At the HSE06 level, the neutral tantalum vacancy in monoclinic FeTa2O6 [C2/m] (36-atom cell) shows a calculated max. energy gap near E_F of 3.257 eV, a calculated energy gap between occupied and unoccupied states of 3.257 eV, a total spin moment per cell of 19 μ_B and a maximum local spin moment of 4.066 μ_B.

At the r2SCAN level, the neutral francium vacancy in orthorhombic Fr2Ni3S4 [Fmmm] (36-atom cell) shows a calculated max. energy gap near E_F of 1.136 eV and a calculated energy gap between occupied and unoccupied states of 0.000 eV.

According to HSE06, Li2H2Zn2C2SeO7 [Cm] (far pair) has a calculated max. energy gap near E_F of 4.168 eV, a calculated energy gap between occupied and unoccupied states of 4.168 eV and an energy of the pair relative to the two isolated defects of -0.468 eV.

According to optB88-vdW, trigonal ordered W0.5Mo0.5SeTe [P-3m1] has a calculated max. energy gap near E_F of 0.666 eV and a calculated energy gap between occupied and unoccupied states of 0.666 eV.

At the HSE06 level, orthorhombic Fr2PdSe2 [Immm] shows a calculated max. energy gap near E_F of 1.781 eV and a calculated energy gap between occupied and unoccupied states of 1.781 eV.

At the HSE06 level, Na2CaSnBr6 [R3] shows a calculated max. energy gap near E_F of 4.243 eV and a calculated energy gap between occupied and unoccupied states of 4.243 eV.

At the r2SCAN+rVV10 level, manganese replacing zinc in orthorhombic ordered Cd0.75Zn0.25S0.75Se0.25 [Amm2] (1 in 4) shows a calculated max. energy gap near E_F of 1.245 eV and a calculated energy gap between occupied and unoccupied states of 1.245 eV.

At the r2SCAN level, lead replacing iron in tetragonal FeF3 [I41/amd] (1 in 8) shows a calculated max. energy gap near E_F of 0.627 eV and a calculated energy gap between occupied and unoccupied states of 0.388 eV.

At the HSE06 level, strontium replacing potassium in cubic K2MnF6 (1 in 8) shows a calculated max. energy gap near E_F of 4.614 eV, a calculated energy gap between occupied and unoccupied states of 0.000 eV, a total spin moment per cell of 13 μ_B and a maximum local spin moment of 3.142 μ_B.

At the DSH level, monoclinic AlSCl [P21/m] shows a calculated max. energy gap near E_F of 6.418 eV and a calculated energy gap between occupied and unoccupied states of 6.418 eV.

According to LDA, In substituting for Zn (site 3 of 7) in MgZn7S7Te [P1] (1 in 14) has a calculated max. energy gap near E_F of 0.759 eV and a calculated energy gap between occupied and unoccupied states of 0.000 eV.

At the HSE06 level, Al substituting for Sb in tetradymite-type Sb2SeTe2 [R-3m] (1 in 14) shows a calculated max. energy gap near E_F of 0.767 eV and a calculated energy gap between occupied and unoccupied states of 0.767 eV. As measured, undoped Sb2SeTe2 (R-3m) has a band gap of 0.34 eV (296 K, optical transmission).